DFT results

GeO4Si [#5] | PET-MAD-S 1.6 (machine-learned potential) | mean atomic volume: 15.4 Å3/atom
Sc3TlB [Pm-3m], at 6 GPa | r²SCAN+rVV10 | mean atomic volume: 19.1 Å3/atom; vs measured: Sc3TlB (Pm-3m) at ambient pressure: volume = 18.47 Å³/atom (diffraction)
Hg3MgTe5Zn [#44], biaxial ε_∥ = +1.5%, (100) plane | DFT-PBEsol | mean atomic volume: 33.5 Å3/atom
PbSSeSn [#6] | DFT (LDA) | mean atomic volume: 24.8 Å3/atom
Cd4HgS5 [#160] | PET-OMat-S (machine-learned potential) | mean atomic volume: 26.3 Å3/atom
AgCuNiSn [#216] | DFT-PBEsol | mean atomic volume: 14.8 Å3/atom
BrCs4I3 [#229], under 3 GPa | DFT-PBE | mean atomic volume: 40.8 Å3/atom
cubic CZr | AM05 | mean atomic volume: 12.7 Å3/atom; vs measured: volume = 12.98 Å³/atom (298 K, diffraction)